DFT results

crystal & symmetry & case & method & remark & result & measured \\
\hline
Ag4 Ca1 Mg1 S8 Si2 & Amm2, orthorhombic & - & r²SCAN & - & effective mass of electrons 0.28 m_e & - \\
Mn2FeCoC4 & I-4 & - & LDA & - & magnetic moment per atom 0.1 μB per atom & - \\
SnPt3S8 & C2/m & - & GLLB-SC & - & effective mass of electrons 0.44 m_e & - \\
Cd1 Mg1 S4 Zn2 & I-42m, tetragonal & (001) biaxial strain, ε = +0.75% & HSE06 & - & atomic volume 22 Å³ per atom & - \\
Ba1 Ge3 Te4 & Pm, monoclinic & - & WC & - & median energy of optical excitations 2.322 eV & - \\
Ba1 In1 O6 Ti2 & Cm, monoclinic & - & AM05 & - & magnetic moment per atom 0.1 μB per atom & - \\
Co4 Nb1 Ti5 & P4/mmm, tetragonal & - & r²SCAN & - & lattice parameter a 2.982 Å; unit-cell parameter c 15.95 Å; mass per unit volume 6.649 g cm⁻³; average nearest-neighbor distance ⟨dNN⟩ 2.615 Å; minimum first-shell distance around Nb 2.897 Å; longest center-to-vertex distance in the Nb coordination polyhedron 2.982 Å & - \\
Y3Co7Ir2 & R-3m & - & SevenNet-0 (machine-learned potential) & - & softest optical mode frequency at q = 0 (negative if unstable) 52.91 1/cm & - \\
Ir1 Ni3 Si5 Ti3 & R3m, rhombohedral & (0001) biaxial strain, ε = -1% & PBEsol & - & atomic volume 14 Å³ per atom & - \\
Cu3SbS4 & Amm2 & Imm2 order & SevenNet-l3i5 (machine-learned potential) & doubtful: a label or description may not fit the structure that was computed & atomic volume 19 Å³ per atom & Cu3SbS4 (I-42m): volume 19.55 Å³/atom (diffraction) \\
Ga1 Sn3 & Pm-3m, cubic & using the Cu3Ga cell parameters & r²SCAN & doubtful & average Fermi velocity 14.69 10⁵ m/s & - \\
Al5 Fe6 Mn1 & Cmmm, orthorhombic & (001) biaxial strain, ε = -2% & PBEsol & - & density of states within about 0.4 eV of the Fermi energy 1.197 states/eV per atom; spin polarisation near the Fermi level -16.16 %; max. atomic spin moment ms 1.751 μB; strain energy 9.155 meV atom⁻¹; avg. in-plane stress (+ = tension) -6.369 GPa & - \\
As2 Bi1 Y3 & P-3m1, trigonal & P3m1 atomic arrangement with 17% mixed pairs & PBEsol & - & computed Eg 0.0 eV & - \\
Al1 Cu4 Ti5 & P4/mmm, tetragonal & - & PBEsol & - & bulk modulus B0 134 GPa & - \\
BaSr3SeTe3 & Amm2 & -2% biaxial strain in the (010) plane & GLLB-SC & - & direction-averaged hole mass mh (harmonic mean) 0.496 m_e & - \\
Fe1 Hf2 Si1 & Pmmn, orthorhombic & - & r²SCAN & - & magnetic moment per atom 0.3 μB per atom & - \\
ordered Ba0.75Ca0.25Te & P4/mmm, tetragonal & - & r²SCAN & - & bulk modulus B0 32 GPa & - \\
Li3 Nb1 S2 Se2 & Cmm2, orthorhombic & (100) biaxial strain, ε = +1.6% & SOGGA & - & atomic volume 29 Å³ per atom & - \\
Cr3 Mg1 Se8 V1 & R3m, rhombohedral & - & r²SCAN & - & computed Eg 0.2 eV & - \\
C6H4F8N2O6 & P-1, triclinic & - & r2SCAN+D3(BJ) & - & lattice parameter a 4.975 Å; lattice parameter b 6.388 Å; unit-cell parameter c 8.836 Å; mass per unit volume 2.135 g cm⁻³; average nearest-neighbor distance ⟨dNN⟩ 1.260 Å & - \\
Au1 Ni2 Sn4 & R-3m, rhombohedral & at p = 16 GPa & r2SCAN+rVV10 & - & density of states within about 0.2 eV of the Fermi energy 0.255 states/eV per atom & - \\
Nb4 Rh5 V1 & P4/mmm, tetragonal & (001) biaxial strain, ε = +0.75% & PBEsol & - & atomic volume 15 Å³ per atom & - \\
Al4CO4 & Cmc21 & - & WC & - & computed lowest direct band-gap energy E_dir 4.022 eV & - \\
Ga2 Mn2 Y1 & I4/mmm, tetragonal & - & MACE-MPA-0 (machine-learned potential) & not the ground state; without LO-TO splitting & maximum zone-center phonon frequency (no LO-TO splitting) 221 1/cm & - \\
Ga2 Zr3 & P4/mbm, tetragonal & - & HSE06 & - & computed Eg 0.0 eV & - \\
SrHfSb2O8 & P-3 & on the lattice of SrHfP2O8 & PBEsol & - & photon energy at which the absorption coefficient reaches 10 μm⁻¹ 3.235 eV; power reflection coefficient at 589 nm 15.09 %; real part of the complex refractive index at 589 nm 2.271; Im(ñ) at 589 nm 0.001; real part of the complex refractive index at 193 nm 2.456; Im(ñ) at 193 nm 0.835 & - \\
C14H12Cl6Si2 & P-1, triclinic & - & LDA & doubtful & direction-averaged hole mass mh (harmonic mean) 5.121 m_e & - \\
S5 Te1 V1 W2 & P3m1, trigonal & - & r2SCAN+D3(BJ) & - & atomic volume 19 Å³ per atom & - \\
Fe5Co2Pt & R3m & +3% biaxial strain in the (0001) plane & EAM (force field) & - & strain energy 26.17 meV atom⁻¹; avg. in-plane stress (+ = tension) 11.50 GPa & - \\
C5 Ru1 Se5 & C2/c, monoclinic & - & r2SCAN+rVV10 & - & atomic volume 25 Å³ per atom & - \\
ordered LuW0.5Mo0.5 & P4mm, tetragonal & - & SCAN & - & density of states within about 0.2 eV of the Fermi energy 0.704 states/eV per atom; average Fermi velocity 3.791 10⁵ m/s & - \\
Br6 Sb1 Sn1 Tl1 & P312, trigonal & (0001) biaxial strain, ε = -3.6% & DD-r2SCANH & - & computed Eg 3.2 eV & - \\